Task: estimate the r²SCAN result for manganese iron nickel oxide (Mn3FeNi3O8) [C2/m].
Answer: total magnetic moment per atom 0.1 μB/atom

Task: estimate the PBE result for the Fe-Pt-Pd compound Fe2PtPd [P4/mmm] ((100)-plane biaxial strain: -3%, cell clamped out of plane).
Answer: total magnetic moment per atom 1.6 μB/atom

Q: What does PBEsol give for vanadium chromium tantalum carbide (V2CrTa3C6) [C2/m] (+0.8% biaxial strain parallel to (100))?
A: The total magnetic moment per atom is 0.1 μB/atom.

Q: What does RPBE give for rhombohedral sodium nickelate?
A: The total magnetic moment per atom is 0.2 μB/atom.

Q: What does r²SCAN give for Ca2CrSbO5 [Ima2]?
A: The total magnetic moment per atom is 0.0 μB/atom.

Task: estimate the r²SCAN result for TaMoIr3Co3 [Pm].
Answer: total magnetic moment per atom 0.4 μB/atom

Q: What does LDA give for titanium gallium aluminum phosphide (TiGa2AlP4) [Pm]?
A: The total magnetic moment per atom is 0.0 μB/atom.

Q: What does TPSS give for europium lutetium chloride (EuLuCl6) [P-6]?
A: The total magnetic moment per atom is 0.8 μB/atom.

Task: estimate the LDA result for hafnium zirconium vanadium telluride (HfZrVTe6) [P3m1] (+4.5% axial strain along [1-100] at fixed cross-section).
Answer: total magnetic moment per atom 0.1 μB/atom

Q: What does r²SCAN give for thallium iron oxide (TlFe5O8) [C2/m]?
A: The total magnetic moment per atom is 0.3 μB/atom.

Q: What does r²SCAN+rVV10 give for Sc2MnS4Cl2 [I4/mmm]?
A: The total magnetic moment per atom is 0.3 μB/atom.

Q: What does r²SCAN give for strontium bismuth iron oxide (SrBi2Fe2O7) [R32]?
A: The total magnetic moment per atom is 0.0 μB/atom.

Task: estimate the PBE+U result for SrV4O7 [C2/c].
Answer: total magnetic moment per atom 0.7 μB/atom

Q: What does LDA give for HgBa2Ca2Mn3O8 [P4/mmm]?
A: The total magnetic moment per atom is 0.6 μB/atom.

Q: What does rev-vdW-DF2 give for nickel thiogallate [C2/m] (+1.5% strain applied along the [010] axis)?
A: The total magnetic moment per atom is 0.0 μB/atom.

Task: estimate the LDA result for Rh3Co7 [P3m1] (-2% biaxial strain in the (0001) plane).
Answer: total magnetic moment per atom 1.2 μB/atom

Q: What does PBE give for lutetium cobalt nickel germanide (Lu4CoNi2Ge12) [Pmm2]?
A: The total magnetic moment per atom is 0.0 μB/atom.

Q: What does r²SCAN give for Na2VF6 [C2/m]?
A: The total magnetic moment per atom is 0.1 μB/atom.

Task: estimate the PBE+U result for sodium lithium cobalt oxide (Na3Li3CoO4) [P63mc].
Answer: total magnetic moment per atom 0.3 μB/atom

Task: estimate the WC result for calcium manganese phosphide (CaMn2P2) [P-3m1].
Answer: total magnetic moment per atom 0.7 μB/atom

Task: estimate the PBE+U result for CrSeO5 [P4/n].
Answer: total magnetic moment per atom 0.3 μB/atom

Task: estimate the LAK result for sodium ferrite [C2/m] (+1.5% biaxial strain parallel to (001)).
Answer: total magnetic moment per atom 0.0 μB/atom
In experiments on unstrained NaFeO2 (R-3m), the saturation moment per atom is 1.25 μB (in a saturating field, pulsed-field magnetization to 25 T).

Task: estimate the revTPSS result for titanium niobium chromium nitride (TiNbCrN3) [P3m1] (in the TiNbMoN3 lattice).
Answer: total magnetic moment per atom 0.4 μB/atom

Q: What does PBE give for ZnCuIn4O8 [F-43m]?
A: The total magnetic moment per atom is 0.1 μB/atom.